Simulation summary

CsAsH (C2/m), neutral As vacancy, 54-atom cell, from the pure elements / r2SCAN meta-GGA / defect formation enthalpy ΔHf: 2.09 eV
tetragonal V-Ir-Al compound V2Ir3Al (P4/mmm), Zn_Al defect, 1 out of 4 / MS-PBEl / mean density of states in a window of roughly ±0.4 eV centred on EF: 0.769 states/eV per atom
monoclinic potassium iron oxide (K6Fe2O5) (Cm), H_O defect (site 2 of 3), 1 out of 10 / PBEsol+U / net spin magnetization integrated over the cell: 1 μ_B / largest atomic spin magnetic moment: 3.567 μ_B
wolframite-type InVO4 (P2/c), Mn substituting for V, 1 in 4 / TASK / net spin magnetization integrated over the cell: 2 μ_B / largest atomic spin magnetic moment: 2.607 μ_B
triclinic bismuth(I) bromide (P-1) / r2SCAN+D3(BJ) / computed maximum gap around the Fermi energy: 0.745 eV / computed energy separation between the highest filled and lowest empty states: 0.745 eV; vs observed: BiBr (C2/m): band gap 0.26 eV (4.2 K, scanning tunnelling spectroscopy away from step edges)
orthorhombic scandium platinum aluminum silicide (Sc2Pt4AlSi) (Amm2), (010) surface, 7.1 Å thin film / r2SCAN meta-GGA / mean density of states in a window of roughly ±0.2 eV centred on EF: 0.427 states/eV per atom
monoclinic cobalt copper fluoride (CoCuF6) (C2/m), Ag_Cu defect, 1 out of 4 / HISS / largest atomic spin magnetic moment: 3.340 μ_B
(010)-oriented monoclinic Zn3Cd2Se2Te3 surface (Cm), 8.6 Å thin film / HSE06 hybrid DFT / average nearest-neighbor distance: 2.544 Å / film thickness (nucleus to nucleus): 7.055 Å / minimum interatomic distance: 2.404 Å
rhombohedral potassium lanthanum tantalum oxide (KLa2TaO6) (R3), Mo_Ta defect, 1 out of 4 / DD-r2SCANH / computed energy separation between the highest filled and lowest empty states: 2.767 eV / net spin magnetization integrated over the cell: 1 μ_B / largest atomic spin magnetic moment: 0.782 μ_B
MgCd2Zn3O6 (Pm), Cu substituting for Cd (site 1 of 2), 1 in 4 / r2SCAN meta-GGA / computed energy separation between the highest filled and lowest empty states: 0.150 eV
tetragonal cesium gadolinium telluride (CsGdTe4) (P4/nbm), (100) surface, 10.2 Å thin film / r2SCAN meta-GGA / EA: 3.60 eV
tetragonal neptunium ruthenium silicide (NpRu2Si2) (I4/mmm), (100) surface, 4.1 Å thin film / PBEsol+SOC (remark: doubtful: differences from other cells or methods may come from unequal k-meshes, smearings or other settings) / mean density of states in a window of roughly ±0.2 eV centred on EF: 1.722 states/eV per atom / largest atomic spin magnetic moment: 3.136 μ_B / largest single-atom μ_orb (magnitude): 3.218 μ_B
(11-20)-oriented hexagonal C40 titanium disilicide surface, 8.6 Å thin film / r2SCAN meta-GGA / surface energy per unit area: 1.87 J m-2
tetragonal strontium ruthenium silicide (SrRuSi3) (I4mm), (100) surface, 8.4 Å thin film / PET-OMAD-S (machine-learned potential) / surface energy per unit area: 1.04 J m-2
orthorhombic iridium diboride (Pmmn) / TM / V/N: 9.4 Å³/atom
monoclinic magnesium cadmium telluride (Mg2CdTe3) (Cc), (010) surface, 13.7 Å thin film / HISS / computed energy gap: 3.19 eV
orthorhombic lutetium ruthenium germanide (Lu3Ru2Ge3) (Cmcm) / PET-OMAD-S (machine-learned potential) / V/N: 18.6 Å³/atom
triclinic Ga2InTeSe2 (P1), P_Se defect (site 4 of 4), 1 out of 12 / PBEsol+D3(BJ) (remark: doubtful: it includes the strain energy of another functional's geometry) / substitution energy: 1.16 eV
orthorhombic francium thallium iodide (FrTl3I4) (Cmmm), Cd_Tl defect (site 1 of 2), 1 out of 12 / DFT (PBEsol) / net spin magnetization integrated over the cell: 1 μ_B / largest atomic spin magnetic moment: 0.450 μ_B
orthorhombic tantalum niobium molybdenum silicide (TaNb2Mo2Si10) (Fmmm), (010) surface, 8.0 Å thin film / HSE06 hybrid DFT / work function φ: 4.31 eV
tetragonal Sc-Hf-Ir compound ScHf2Ir9 (P4/mmm) / r2SCAN meta-GGA / mean density of states in a window of roughly ±0.4 eV centred on EF: 0.812 states/eV per atom
orthorhombic Mo3WSe6Te2 (Pmm2), Sb_Te defect, 1 out of 4 / PBEsol+DMFT / highest long-lived on-site d-electron moment in the paramagnetic (PM) phase: 0.112 μ_B / largest instantaneous d-electron local moment: 1.770 μ_B
VNi6Ge6 (P6/mmm) / DFT (PBEsol) / c13: 111.3 GPa / c33: 376.9 GPa / c44: 77.95 GPa / largest atomic spin magnetic moment: 1.488 μ_B / ν_VRH: 0.299 / longitudinal sound velocity vl (polycrystalline): 5.703 km s⁻¹
cubic Pt-In-Ga compound Pt3In8Ga (Pm-3m), In_Pt⁰ defect, periodic cell with 24 atoms / HSE06 hybrid DFT / mean density of states in a window of roughly ±0.4 eV centred on EF: 0.266 states/eV per atom